Simulation summary

Formula  Space group  Case  Method  Volume [Å³/atom]  experimental value
CdZnSe2  P3m1  -  LDA  24.2  -
Sn3Ge3N8  Pm  biaxial ε_∥ = -3%, (001) plane  PBEsol  13.7  -
orthorhombic nickel germanide  Pnma  biaxial ε_∥ = +1%, (001) plane  PBEsol  13.2  unstrained NiGe (Pnma): volume 13.40 Å³/atom (diffraction)
fluorite-type PtSn2  Fm-3m  -  PBE  23.8  volume 22.19 Å³/atom (diffraction)
AlB3N4  Imm2  at 0.5 GPa  PET-MAD-S 1.6+D3(BJ) (machine-learned potential)  9.8  -
Mo2SSe2Te  P3m1  P3m1-ordered, unlike-pair fraction 4%  MACE-MPA-0+D3(BJ) (machine-learned potential)  20.6  -
Sn3PbSe2Te2  I4/mmm  +1.5% biaxial strain in the (001) plane  LDA  29.2  -
SnTiS2Te2  Pm  -  LDA  24.8  -
SbBiSe2Te  R3m  -  PET-OMAD-S+D3(BJ) (machine-learned potential)  27.1  -
WMoSTe3  P3m1  +1.2% axial strain in the [1-100] direction  rVV10  24.5  -
GeSi7  P-43m  biaxial ε_∥ = -3.6%, (001) plane  Tersoff (force field)  19.6  -
AlGa7PAs7  Cm  -  PBE  23.3  -
ScTa  P4/mmm  -  SCAN  19.7  -
HfCoPt6  P4/mmm  -  PBEsol  15.0  -
PbTi2SnO6  P4/mmm  -  PBEsol  12.0  -
iridium  Fd-3m  -  r²SCAN  15.4  Ir (Fm-3m): volume 14.15 Å³/atom (diffraction)
Li2TaNbO6  R3  biaxial ε_∥ = +3.6%, (0001) plane  PET-OMAD-S (machine-learned potential)  11.0  -
CdZnSSe  P3m1  biaxial ε_∥ = +1.5%, (11-20) plane  r²SCAN  24.4  -
Ge3Sn  P-4m2  -  PBE  26.9  -
CuPt-type InGaP2  -  -  PET-MAD-S 1.6 (machine-learned potential)  23.0  -
AsTe  Fm-3m  +2.4% axial strain in the [111] direction  PBEsol  25.1  -
Pd2Ni2AuIn5  Pm  biaxial ε_∥ = +1%, (001) plane  PBEsol  18.4  -
layered hexagonal aluminum nitride  P6_3/mmc  -  LDA  9.5  AlN (P63mc): volume 10.43 Å³/atom (diffraction)
SnGe2Se3  I4/mmm  -  LDA  22.7  -